Calculated properties

BN (Fm-3m) was studied in rev-vdW-DF2, where its computed minimum direct energy gap equals 5.822 eV. Experiment gives BN (hexagonal (layered), P63/mmc) a smallest direct gap of 6.42 eV (film, 300 K, photocurrent excitation spectroscopy).
monoclinic ordered WS1.75Se0.25 (Pm) (+1% [010] uniaxial strain) was studied in GFN1-xTB (tight binding), where its hole effective mass (harmonic mean over directions) equals 0.660 m0, its energy difference ΔE with respect to the unstrained lattice equals 1.010 meV atom⁻¹ and its axial stress under uniaxial loading (tensile positive) equals 1.842 GPa.
monoclinic ordered In0.8Al0.2As (Cm) (+3% [010] uniaxial strain) was studied in DFT (PBEsol), where its energy difference ΔE with respect to the unstrained lattice equals 5.471 meV atom⁻¹ and its axial stress under uniaxial loading (tensile positive) equals 2.162 GPa.
tetragonal NbWO5 (I4mm) was studied in MACE-MPA-0 (machine-learned potential) (remark: without LO-TO splitting), where its highest-frequency Γ mode without LO–TO splitting equals 848 cm-1.
Within PET-OMat-S (machine-learned potential), CrMoN2 (P-3m1) is found to have a bulk modulus B of 269 GPa.
Within DFT (PBEsol), rhombohedral ordered Ga0.4Al0.6N (R3m) is found to have a unit-cell parameter a of 3.130 Å, a length of lattice vector c of 38.32 Å, a ρ of 4.451 g/cm^3 and a mean nearest-neighbor separation of 1.902 Å.
matlockite-type BiOCl (pressure: 8 GPa) was studied in PBE+D3(BJ), where its dilatation ΔV/V equals -9.423 %.
Within WC, trigonal TiWCN (P3) (pressure: 10 GPa) is found to have a computed VBM–CBM gap of 0.0 eV.
Within DFT (PBEsol), Mn6SiSnC2 (P4/mmm) (+2.4% biaxial strain in the (001) plane) is found to have a density of states within about 0.2 eV of the Fermi energy of 0.747 states/eV per atom, an electron spin polarization in an energy window around EF of -36.44 %, a maximum local spin moment of 1.093 μ_B and an average in-plane stress (tensile positive) of 11.73 GPa.
Within rev-vdW-DF2, Pt2S2SeTe (C2/m) (-1% uniaxial strain along [010]) is found to have a density of states within about 0.4 eV of the Fermi energy of 0.276 states/eV per atom, an energy difference ΔE with respect to the unstrained lattice of 0.769 meV atom⁻¹ and an axial stress under uniaxial loading (tensile positive) of -1.139 GPa.
Within DFT (r2SCAN), wurtzite AlAs (P63mc) is found to have a C33 of 162.6 GPa, a C44 of 36.07 GPa, a Poisson's ratio (Hill) of 0.259, an empirically predicted hardness HV of 6.645 GPa, a vL (polycrystal) of 6.048 km s⁻¹ and a vt (polycrystal) of 3.449 km s⁻¹. As measured, AlAs (F-43m) has a longitudinal speed of sound of 5.7 km/s (approximate, derived from GaAs/AlAs superlattice line frequencies with elastic model, along growth axis, Raman folded acoustic phonons). As measured, AlAs (sphalerite, F-43m) has a microindentation hardness of 500 kgf/mm². As measured, AlAs (zincblende, F-43m) has a Poisson's ratio of 0.26.
Within MACE-MPA-0 (machine-learned potential), SrGa3 (Pm-3m) is found to have a shear modulus (VRH average) of 22.92 GPa, a Young's modulus (Voigt–Reuss–Hill average) of 56.26 GPa, a C11 of 58.54 GPa, a C12 of 22.34 GPa, a C44 of 26.84 GPa and a Poisson's ratio (Hill) of 0.228.
Within PBE+D3(BJ), hexagonal AuGaSeTe (P-6m2) (pressure: 1 GPa) is found to have a volume per atom of 27 Å³ per atom.
Within DFT (PBEsol), Ta2MoGa (Fm-3m) (remark: doubtful) is found to have a Fermi-level density of states of 1.422 states/eV per atom.
monoclinic Pb6SeS5 (C2/m) was studied in DFT (PBE), where its volume per atom equals 28 Å³ per atom.
Within MEAM (force field), tetragonal NiTi (P4/mmm) is found to have a volume per atom of 13 Å³ per atom. Experimentally, NiTi (P21/m) has a volume of 13.70 Å³/atom (diffraction).
Within DFT (LDA), monoclinic CoNiAl2 (P21) is found to have a density of states within about 0.2 eV of the Fermi energy of 0.767 states/eV per atom.
triclinic ordered Hf0.5Zr0.5SiN2O (P1) was studied in GW (G₀W₀@PBEsol), where its computed VBM–CBM gap equals 4.5 eV.
monoclinic MoRuGe2 (P21) was studied in DFT (r2SCAN), where its volume per atom equals 15 Å³ per atom.
Within RPBE, cubic BaTiO3 (Pm-3m) (constrained to the PbTiO3 lattice) is found to have a hole effective mass (harmonic mean over directions) of 1.153 m0.
Within DFT (PBEsol), tetragonal Sr2TiCoO6 (P4/mmm) (uniaxial strain ∥ [001]: +4.5%, transverse dimensions constant) is found to have a density of states within about 0.2 eV of the Fermi energy of 0.518 states/eV per atom, an electron spin polarization in an energy window around EF of -89.27 % and an axial stress under uniaxial loading (tensile positive) of 10.35 GPa.
Within SevenNet-l3i5 (machine-learned potential), trigonal ordered Si0.5Sn0.5 (P3m1) is found to have a bulk modulus B of 57 GPa.
Within DFT (r2SCAN), a sheet of SbInSeTe2 is found to have a computed minimum direct energy gap of 0.937 eV.
monoclinic ordered SnSe1.5S0.5 (Cm) was studied in SevenNet-l3i5+D3(BJ) (machine-learned potential), where its softest optical mode frequency at q = 0 (negative if unstable) equals 54.72 cm-1.
Within SevenNet-l3i5 (machine-learned potential), orthorhombic PbHfO3 (Imma) is found to have a volume per atom of 14 Å³ per atom. Experiment gives PbHfO3 (Pbam) a volume of 13.97 Å³/atom (diffraction).
A sheet of SnSe (biaxial strain ε∥ = +2%) was studied in DFT (PBE) (remark: doubtful: the k-points may have missed a band edge, or a crossing of bands), where its computed VBM–CBM gap equals 0.9 eV.
Within PBE+D3(BJ), trigonal NbWS4 (P-3m1) (under biaxial strain of -0.75% in the (0001) plane) is found to have a unit-cell parameter a of 3.200 Å, a length of lattice vector c of 24.03 Å, a ρ of 6.312 g/cm^3, a mean nearest-neighbor separation of 2.429 Å, a minimum first-shell coordination distance d_min of Nb of 2.442 Å and a distance from niobium to the furthest atom in its first coordination sphere of 2.446 Å.
Within GFN1-xTB (tight binding), cubic NiSi2 (Fm-3m) (under biaxial strain of +2% in the (110) plane) is found to have a volume per atom of 15 Å³ per atom. In the lab, unstrained NiSi2 (Fm-3m) shows a volume of 13.17 Å³/atom (diffraction).
cubic ZnTiIr2 (Fm-3m) was studied in PET-OMAD-S (machine-learned potential), where its softest optical mode frequency at q = 0 (negative if unstable) equals 165.5 cm-1.
AsI3 (R-3) (+2% uniaxial strain along [1-100]) was studied in rev-vdW-DF2, where its energy difference ΔE with respect to the unstrained lattice equals 1.273 meV atom⁻¹ and its axial stress under uniaxial loading (tensile positive) equals 0.566 GPa.
Within DFT (PBE), TaWSi2 (R-3m) is found to have a formation energy of 0.3 eV per atom.
monoclinic LaLuSe3 (P21/m) was studied in DFT (PBE), where its ρ equals 6.066 g/cm^3, its mean nearest-neighbor separation equals 2.817 Å, its lattice parameter b equals 4.237 Å, its length of lattice vector c equals 10.51 Å and its avg. 1NN shell distance (Se site) equals 2.983 Å.